vdW-DF-cx predicts that YAu2 (I4/mmm) has a volume of 20.3 Å³/atom. HSEsol predicts that CsCuS6 (P-1) has a formation energy of -0.40 eV/atom. rev-vdW-DF2 predicts that LaPt (Cmcm) has a lattice constant a of 3.956 Å, a lattice constant b of 11.108 Å and a lattice constant c of 4.548 Å. Experimentally, LaPt (Cmcm) has a = 3.974, b = 11.037, c = 4.558 Å (on the paper's own axes). HISS predicts that Er2CdS4 (Fd-3m) (structure relaxed at the r²SCAN level) (remark: 4f levels left out) has a calculated band gap of 2.60 eV. In experiments on Er2CdS4 (Fd-3m), the optical gap is 1.8 eV (spinel, approximate, optical absorption). vdW-DF2 gives γ-copper iodide (F-43m) a lattice constant a of 6.310 Å. As measured, it has a = 6.04 Å (cF8). PBEsol gives FeOCl (Pmmn) a calculated least direct gap of 0.32 eV. PBEsol, at 300 K with vibrations, on the crystal relaxed again in that predicts that Be4B (tetraberyllium boride) (P4/nmm) has a volume of 7.9 Å³/atom. In the lab, it shows a volume of 8.00 Å³/atom (diffraction). LAK gives AlTi4N3 MAX phase (remark: the same as without the splitting, since it is a metal in LAK) a highest phonon at Γ with LO-TO splitting of 602 cm⁻¹. optB88-vdW gives wurtzite-derived Zn2PN3 a lattice constant a of 9.381 Å, a lattice constant b of 5.485 Å and a lattice constant c of 4.984 Å. When it is measured, a = 9.378, b = 5.477, c = 4.924 Å (powder X-ray diffraction, on the paper's own axes). r2SCAN+D4 predicts that CuFeS2 (copper iron sulfide) (I-42d) (remark: in its own antiferromagnetic order) has a magnetic moment of 0.00 μB/atom. optB88-vdW predicts that SmPd2Al3 (P6/mmm) has a longitudinal speed of sound of 5.28 km/s, a transverse speed of sound of 2.91 km/s and a Debye temperature of 368 K. r2SCANh gives rock-salt AgBr (Fm-3m) a calculated least direct gap of 3.85 eV. Experiment gives AgBr (phase not stated) a smallest direct gap of 4.44 eV (4.2 K, exciton peak plus binding energy, optical absorption). r2SCAN+rVV10, corrected for spin-orbit coupling gives Bi2I4O13 (P212121) a formation energy of -0.61 eV/atom. BEEF-vdW predicts that hexagonal FeGe (P6/mmm) has a formation energy of -0.05 eV/atom. r2SCAN+D3 predicts that rocksalt europium(II) telluride (remark: without LO-TO splitting) has a highest zone-center phonon of 115 cm-1. In the lab, EuTe (Fm-3m) shows a highest zone-centre phonon of 110 cm⁻¹ (at 5 K, by far-infrared transmission, on a film). r²SCAN gives orthorhombic GeS (Pnma) a formation energy of -0.26 eV/atom. In experiments on GeS (Pnma), the formation enthalpy is -69 kJ/mol (orthorhombic).